{"compound": "Cs1 Hg1 Li1 Se2", "space_group": "I-4m2", "method": "HSE06", "theoretical direct band gap [eV]": 1.76, "theoretical electronic band gap E_g with SOC included [eV]": 1.66, "theoretical direct band gap with SOC [eV]": 1.66}
{"compound": "Mo1 O3", "space_group": "Cmcm", "method": "GW (G0W0 from r2SCAN)", "theoretical direct band gap [eV]": 1.87, "Z(VBM)": 0.70, "Z_CBM": 0.76, "theoretical electronic band gap E_g with SOC included [eV]": 1.03, "theoretical direct band gap with SOC [eV]": 1.87, "experiment": "Mo1 O3 (orthorhombic alpha-Mo1 O3, Pnma): smallest direct gap 3.2 eV (nanostructure, diffuse reflectance spectroscopy), band gap 3.2 eV"}
{"compound": "C7H10FN3O3S", "space_group": "P-1", "method": "HSE06", "theoretical direct band gap [eV]": 4.89, "theoretical electronic band gap E_g with SOC included [eV]": 4.83}
{"compound": "Mg1 Mn6 O12 Si1", "space_group": "I41/acd", "method": "r2SCAN+U", "theoretical direct band gap [eV]": 0.97}